Simulation summary

UAuSb2 in P4/nmm was studied in r2SCAN+rVV10 (remark: the magnetic order is undecided), where its largest atomic moment equals 2.51 μB, its magnetisation equals 0.32 T and its size of the spin polarisation at Fermi level equals 63 %. As measured, it has a saturation moment per atom of 0.2 μB (1.9 K, spontaneous magnetization).

Within r2SCAN, Ta3WRu in #63 is found to have a shear modulus of 124 GPa and a Young's modulus of 321 GPa.

Cd2TiO4 in #227 was studied in the study of doping limits (r2SCAN, against HSE06's band edges), where its n-type doping limit below the conduction-band bottom equals 0.48 eV and its p-type doping limit above the valence-band top equals 1.22 eV.

AcHgBi2 in #129 was studied in PBEsol, where its density equals 11.67 g/cm³, its energy above competing phases equals 7 meV/atom and its states at Fermi level equals 0.50 per eV per atom.

UHfZr2C4 in #160 was studied in r2SCAN, where its shear modulus equals 144 GPa and its Young's modulus equals 352 GPa.

Within r2SCAN, HfZr3N2 in #38 (slab: large) (remark: −3.17 eV and −3.51 eV on other faces) is found to have an adsorption energy of F by r2SCAN of -3.594 eV.

Within r2SCAN, SrAg6O4 in #52 is found to have a density of 7.33 g/cm³, an energy above competing phases of 2 meV/atom and a cohesive energy of 3.47 eV/atom.

Within r2SCAN, CdHfN2 in P3m1 is found to have a density of 9.71 g/cm³, an energy above competing phases of 129 meV/atom and a cohesive energy of 5.22 eV/atom.

Within r2SCAN, CuAl2AsSe2 in #119 is found to have a density of 4.40 g/cm³, an energy above competing phases of 13 meV/atom and a cohesive energy of 3.87 eV/atom.

Within r2SCAN, MgBeSn2As4 in #82 is found to have a volume of 24.8 Å³ per atom.

Within HSE06, BaSrCaIn6O12 in #174 is found to have a theoretical least direct gap of 3.59 eV and a theoretical band gap with spin-orbit coupling of 3.55 eV.

Within r2SCAN, Y3BiO7 in #63 is found to have an electronic permittivity by r2SCAN of 4.40.

Within r2SCAN+U, GeMoO4 in #109 is found to have a net magnetic moment of 0.33 μB per atom.

Ta4NbGe3 in #140 was studied in r2SCAN, where its density equals 12.97 g/cm³, its energy above competing phases equals 3 meV/atom, its cohesive energy equals 6.68 eV/atom and its states at Fermi level equals 0.39 per eV per atom.

Within HSE06, alpha-Na2UO4 is found to have a theoretical band gap of 3.84 eV.

a (2 1 1)-oriented Li3W2N5 surface in #80 was studied in r2SCAN (remark: perhaps lowered by a distortion), where its surface energy equals 1.14 J/m².